tetragonal WZnAl$_{2}$ [I4/mmm, #139] / PBEsol / average volume per atom 14.5 A^3/atom
cubic Lu$_{2}$Zr$_{2}$Se$_{7}$ [Fd-3m, #227] / SevenNet-l3i5 (machine-learned potential) / average volume per atom 26.9 A^3/atom
orthorhombic LiFeF$_{4}$ [Cmmm, #65], uniaxial strain ∥ [100]: -0.8% / PBEsol / average volume per atom 10.9 A^3/atom
Mg5Zn [P-6m2] / HSE06 / average volume per atom 21.5 A^3/atom
Mg3SnS4 [P4/mmm] / PET-OMat-S (machine-learned potential) / average volume per atom 20.0 A^3/atom
SbP3S2Se4 [Cm] / MACE-MPA-0+D3(BJ) (machine-learned potential) / average volume per atom 24.1 A^3/atom
tetragonal Cd$_{2}$HgZnSe$_{4}$ [I-4, #82] / sX-LDA / average volume per atom 26.6 A^3/atom
rhombohedral Ca$_{2}$LaTaO$_{6}$ [R-3, #148], +0.8% (0001) biaxial strain / r²SCAN+rVV10 / average volume per atom 14.5 A^3/atom
monoclinic RbTlS$_{5}$ [Cm, #8] / PBEsol / average volume per atom 26.9 A^3/atom
monoclinic Y$_{4}$HfZrZn$_{6}$ [C2/m, #12] / PBEsol / average volume per atom 20.2 A^3/atom
tetragonal CaPb$_{2}$SnTe$_{4}$ [P4/mmm, #123], -1.2% (001) biaxial strain / r2SCAN / average volume per atom 33.1 A^3/atom
tetragonal ScAg$_{5}$Si [P4/mmm, #123] / MACE-MPA-0 (machine-learned potential) / average volume per atom 18.6 A^3/atom
cubic HfWGa$_{4}$ [F-43m, #216] / HSE03 / average volume per atom 15.8 A^3/atom
tetragonal ordered In$_{0.5}$Al$_{0.5}$P [I-42d, #122], -3% (001) biaxial strain / MS-PBEl / average volume per atom 22.5 A^3/atom
tetragonal SrAg$_{2}$Sn$_{2}$ [I4/mmm, #139] / r2SCAN / average volume per atom 25.7 A^3/atom; vs measured: volume 25.58 Å³/atom (diffraction)
RbAu2PSe4 [I222] / HISS+SOC / average volume per atom 30.1 A^3/atom
rhombohedral HgAsP [R3m, #160] / PBEsol / average volume per atom 23.8 A^3/atom
rhombohedral KHSe [R3m, #160] / LDA / average volume per atom 22.7 A^3/atom
trigonal Ga$_{3}$Al$_{3}$TeSe$_{2}$S$_{3}$ [P31m, #157], +1% (0001) biaxial strain / rVV10 / average volume per atom 25.3 A^3/atom
trigonal Be$_{4}$Zn$_{2}$S$_{3}$Se$_{3}$ [P3m1, #156] / HSE06 / average volume per atom 17.6 A^3/atom
tetragonal Ba$_{2}$Zn$_{2}$AsSbF$_{2}$ [P4mm, #99], uniaxial strain ∥ [100]: -0.5% / HSE06 / average volume per atom 23.0 A^3/atom
monoclinic In$_{2}$Al$_{4}$N$_{3}$P$_{3}$ [Cm, #8] / HSE06 / average volume per atom 16.5 A^3/atom
BaTl2Te4 [Cccm] / r²SCAN-L / average volume per atom 39.5 A^3/atom
orthorhombic HgZn$_{2}$SeTe$_{2}$ [Imm2, #44], uniaxial strain ∥ [010]: +1% / HISS / average volume per atom 28.6 A^3/atom